Simulation summary

NbMoW [P-3m1] by SCAN → calculated band gap 0.0 eV
InTe, ultrathin sheet by DFT (PBEsol) → ionization potential 5.5 eV
InSb, Ge$_{\mathrm{Sb}}$ defect, sublattice concentration 1/16 by DFT (PBEsol) → lattice constant a 6.490 Å, mean distance from the doped site to its 4 nearest neighbours 2.625 Å, change in volume per atom -1.380 %
NiAs-type SnCu, (10-10) facet, film thickness 10.7 Å by DFT (PBEsol) → mean distance to the nearest neighbour 2.562 Å, distance between the film's outermost nuclei 9.099 Å, shortest distance between two atoms 2.483 Å
hexagonal InGaO$_3$ [P6$_3$/mmc], (10-10) facet, film thickness 8.6 Å by MACE-MPA-0+D3(BJ) (machine-learned potential) → surface energy 1.1 J/m2
γ-TiCu [P4/nmm] by EAM (force field) → volume 15 Å³/atom [expt.: volume 14.22 Å³/atom (diffraction)]
MnCo$_2$Si, (110) thin film, slab thickness of about 8 Å by DFT (PBEsol) → magnetic moment 1.1 μB/atom
Ga5Al2As7 [Cm], Zn substituting for Ga (site 2 of 5), 1 in 15 by DFT (PBEsol) (remark: doubtful) → substitution energy 0.7 eV
6H-ZnS [P63mc], Ga substituting for Zn (site 3 of 3), 1 in 18 by DFT (PBE) → lattice constant a 3.862 Å, lattice constant c 18.99 Å, mean distance from the doped site to its 4 nearest neighbours 2.490 Å, change in volume per atom 1.407 %
Pb$_5$S$_3$SeTe [R3m], In$_{\mathrm{Pb}}$ defect (site 1 of 5), sublattice concentration 1/20 by DFT-LDA (remark: doubtful: it includes the strain energy of another functional's geometry) → substitution energy 0.4 eV
BN [P-6m2], ultrathin sheet, 1L by r2SCAN+rVV10 → electron affinity 0.9 eV [expt.: BN (cubic, F-43m): electron affinity -0.3 eV]
HfSnS$_3$Se [P3m1] by PBE+D3(BJ) → lattice constant a 3.662 Å, lattice constant c 11.70 Å
NiPd$_3$SiGe$_3$ [Pm] by optB86b-vdW (remark: doubtful: it includes the strain energy of another functional's geometry) → energy of mixing from Pd4SiGe3 and Ni4SiGe3 in the P21/m structure 15.15 meV/atom
Ni, (110) facet, film thickness 11.2 Å by MEAM (force field) → surface energy 2.2 J/m2 [expt.: Ni (Fm-3m): mean surface energy 1.73 J/m²]
Hf2TiZrO8 [P-42m] by PBEsol+U → volume 11 Å³/atom
Na$_2$MnCl$_4$ [Pbam], (010) facet, film thickness 11.8 Å by DFT (PBEsol) → largest spin moment on one atom 4.260 μB
IrSn$_2$ [Fm-3m], (111) facet, film thickness 11.0 Å by DFT-LDA → density of states within about 0.2 eV of the Fermi level 0.640 states/eV per atom
InSbSeTe$_2$ [R3m], ultrathin sheet, 2 monolayers by PBE+D3(BJ) (remark: doubtful) → electron affinity 5.2 eV
A7 P [R-3m] by DFT-LDA → density of states within about 0.4 eV of the Fermi level 0.186 states/eV per atom
GaAlO$_3$ [R-3], (0001) facet, film thickness 4.5 Å by DFT (PBE) → surface energy 1.0 J/m2
CdSe [Fm-3m] by DFT-LDA → mean Fermi velocity 4.699 10⁵ m/s
SiGe5N8 [R-3m] by revPBE+D3 (remark: doubtful: it includes the strain energy of another functional's geometry) → formation energy -0.1 eV/atom
β-Cu2HgI4 [I-42m], (101) surface, 11.1 Å film by DFT (PBE) → surface energy 0.1 J/m2
BiSbSTe$_2$ [R3m], ultrathin sheet, 3 monolayers by DFT-LDA (remark: doubtful) → ionization potential 5.0 eV